Simulation summary

| Crystal | Symmetry | Case | Theory | Remark | Highest optical phonon frequency at Γ [cm^-1] | lab value |
|---|---|---|---|---|---|---|
| hexagonal Ni$_{3}$Mo | P6$_{3}$/mmc, #194 | - | MACE-MPA-0 (machine-learned potential) | without LO-TO splitting | 212 | - |
| orthorhombic NiB$_{2}$ | Pmmn, #59 | - | PBEsol | without LO-TO splitting | 885 | - |
| rhombohedral Zn$_{4}$Mg$_{3}$S$_{5}$Se$_{2}$ | R3m, #160 | - | PET-OMAD-S (machine-learned potential) | without LO-TO splitting | 396 | - |
| tetragonal GaLi$_{2}$LuS$_{4}$ | I$\bar{4}$, #82 | - | PBEsol | without LO-TO splitting | 365 | - |
| Zn3SSeTe | Imm2 | - | r2SCAN | without LO-TO splitting | 281 | - |
| triclinic ordered Sn$_{0.25}$Ge$_{0.75}$O | P1, #1 | +1.5% (001) biaxial strain | r2SCAN+rVV10 | without LO-TO splitting | 590 | - |
| tetragonal Bi$_{2}$Ru$_{2}$ZrHf | P$\bar{4}$m2, #115 | lattice parameters set to HfZrRu$_{2}$Sb$_{2}$ values | r2SCAN | without LO-TO splitting | 208 | - |
| orthorhombic Au$_{2}$KRbSeS | Amm2, #38 | -1% (001) biaxial strain | r2SCAN | without LO-TO splitting | 323 | - |
| trigonal Zn$_{4}$Be$_{4}$S$_{7}$Se | P3m1, #156 | - | PET-OMat-S (machine-learned potential) | without LO-TO splitting | 608 | - |
| Ni4ZnAl3 | P4/mmm | - | PBEsol | without LO-TO splitting | 359 | - |
| LaNb2Ru3 | P4/mmm | - | SevenNet-0 (machine-learned potential) | without LO-TO splitting | 198 | - |
| tetragonal Cu$_{2}$BeSiS$_{4}$ | I$\bar{4}$2m, #121 | +2% (100) biaxial strain | PBEsol | without LO-TO splitting | 564 | - |
| SrSnP | P4/nmm | - | PBEsol | without LO-TO splitting | 346 | - |
| PdAuNiSn2 | P3m1 | +1% biaxial strain in the (10-10) plane | HSE06 | without LO-TO splitting | 208 | - |
| rhombohedral In$_{4}$HgAs$_{4}$Se | R3m, #160 | - | r2SCAN | without LO-TO splitting | 224 | - |
| triclinic GaBrI$_{2}$ | P$\bar{1}$, #2 | under 8 GPa | rVV10 | without LO-TO splitting | 275 | - |
| ZrO2 | Pca21 | -1% biaxial strain in the (010) plane | PBEsol | without LO-TO splitting | 714 | unstrained ZrO2 (monoclinic, P21/c): highest zone-centre phonon 753 cm⁻¹ (powder, Raman spectroscopy) |
| tetragonal Pt$_{2}$Ta$_{5}$Ti | P$\bar{4}$m2, #115 | - | EAM (force field) | without LO-TO splitting | 329 | - |
| monoclinic Al$_{2}$Ga$_{3}$N$_{4}$P | Cm, #8 | -2% (010) biaxial strain | PET-OMat-S (machine-learned potential) | without LO-TO splitting | 696 | - |
| monoclinic BeMgSe$_{2}$ | Cm, #8 | - | PBEsol | without LO-TO splitting | 506 | - |
| YAsSe4 | P-1 | at 0.5 GPa | r2SCAN+D3(BJ) | without LO-TO splitting | 320 | - |
| BaCaS2 | R-3m | -0.8% biaxial strain in the (0001) plane | HSE06 | without LO-TO splitting | 253 | - |
| hexagonal ZnRbAs | P$\bar{6}$m2, #187 | - | LDA | without LO-TO splitting | 250 | - |
| rock-salt TaC | Fm-3m | - | HSE06 | without LO-TO splitting | 570 | - |
| Sr2Au | Pnnm | +2.4% biaxial strain in the (010) plane | PET-MAD-S 1.6 (machine-learned potential) | without LO-TO splitting | 124 | - |
| hexagonal BiHAt$_{2}$ | P6$_{3}$/mmc, #194 | - | r2SCAN+D3(BJ) | without LO-TO splitting | 776 | - |
| rhombohedral Bi$_{2}$Te$_{3}$ | R$\bar{3}$m, #166 | uniaxial strain ε = -1.5% along [11$\bar{2}$0] | GFN1-xTB (tight binding) | without LO-TO splitting | 177 | unstrained Bi2Te3 (tetradymite, R-3m): highest zone-centre phonon 134 cm⁻¹ (Raman spectroscopy) |
| tetragonal InZnAgMn | P4mm, #99 | uniaxial strain ε = -1.5% along [110] | PET-OMat-S (machine-learned potential) | doubtful: it relaxed to a cell whose proportions differ from the given one's by over 8%; without LO-TO splitting | 203 | - |
| trigonal HfSSe | P3m1, #156 | +1% (0001) biaxial strain | PET-OMAD-S+D3(BJ) (machine-learned potential) | without LO-TO splitting | 317 | - |
| tetragonal NaSrBa$_{2}$ | P4mm, #99 | - | PBEsol | without LO-TO splitting | 122 | - |
| triclinic ScLu$_{3}$S$_{8}$ | P1, #1 | - | MACE-MPA-0 (machine-learned potential) | without LO-TO splitting | 483 | - |
| NbRuAs | F-43m | - | PBEsol | without LO-TO splitting | 249 | - |